According to optB88-vdW, a Ta(Y) center in y-YPS (1 in 8) has a total spin moment ms of the cell of 2 Bohr magnetons and a largest local magnetic moment (spin contribution) of 1.587 Bohr magnetons.
At the r²SCAN level, In3Ga2P5 (100) (space group C2) (13.5 Å film) shows a calculated band gap of 1.43 eV.
According to HSE, Ga3Al2P4Sb (010) (space group Imm2) (7.9 Å film) has a calculated band gap of 1.18 eV.
At the GGA-PBEsol level, LaScAl2O6 (space group Imm2) shows an average volume per atom of 10.2 Å^3/atom.
According to MACE-MPA-0 (machine-learned potential), Hf4CoP (101) (space group P4/mcc) (4.0 Å film) has a specific surface energy of 1.78 J m⁻².
At the r2SCAN+rVV10 level, a Co(Cu) center in PtCuTe4 (space group P2/m) (1 in 8) shows a substitution energy of -0.45 eV.
According to SCAN+rVV10, TmIn3 (space group Pm-3m) has an average volume per atom of 23.7 Å^3/atom. When it is measured, the volume is 23.53 Å³/atom (diffraction).
At the HSE level, WMoIrAg (space group Pmm2) shows a DOS within ~0.2 eV of EF of 0.597 states/eV per atom.
According to GGA-PBEsol, CoFe (space group P-6m2) (remark: doubtful: it relaxed to a cell whose proportions differ from the given one's by over 8%) has a DOS within ~0.4 eV of EF of 1.851 states/eV per atom, a spin polarization near the Fermi level of 4.83 % and a largest local magnetic moment (spin contribution) of 0.141 Bohr magnetons. In the lab, CoFe (CuZn type, Pm-3m) shows an ordered moment of 3 μB (for Fe, ordered state).
At the GAM level, LaIrZn (space group P-6m2) (remark: doubtful: it relaxed to a cell whose proportions differ from the given one's by over 8%) shows an E_form of -0.22 eV per atom.
According to HSE, a neutral S vacancy (site 2 of 3) in a sheet of Pt4S3Se5 (36-atom cell) has a height difference Δz between the highest and lowest atoms of 2.855 Å, an average outward displacement of the defect's nearest neighbors of -0.019 Å and a maximum atomic displacement in the host lattice of 0.092 Å.
At the LDA+U level, the (001) surface of Cs2PuO2Cl4 (space group C2/m) (5.9 Å film) shows a largest local magnetic moment (spin contribution) of 1.723 Bohr magnetons.
According to HSE, an Au(In) center in zinc-blende indium mononitride (1 in 27) (remark: doubtful) has a substitution energy of 5.12 eV.
According to r2SCAN+D3(BJ), a neutral Pt-on-S antisite (site 2 of 6) in Sn3PtS6Se2 (space group P3m1) (36-atom cell) has an average outward displacement of the defect's nearest neighbors of -0.179 Å and a maximum atomic displacement in the host lattice of 0.245 Å.
At the r²SCAN level, Sr3SSe2 (space group Immm) shows a lattice parameter a of 4.381 Å, a unit cell dimension b of 6.207 Å and a unit-cell edge length c of 13.16 Å.
According to PBEsol+SOC, Ir substituting for Mo in BaMoO4 (space group C2/c) (1 in 4) has a total spin moment ms of the cell of 1.015 Bohr magnetons, a largest local magnetic moment (spin contribution) of 0.447 Bohr magnetons and a maximum absolute m_orb over all atomic sites of 0.151 Bohr magnetons.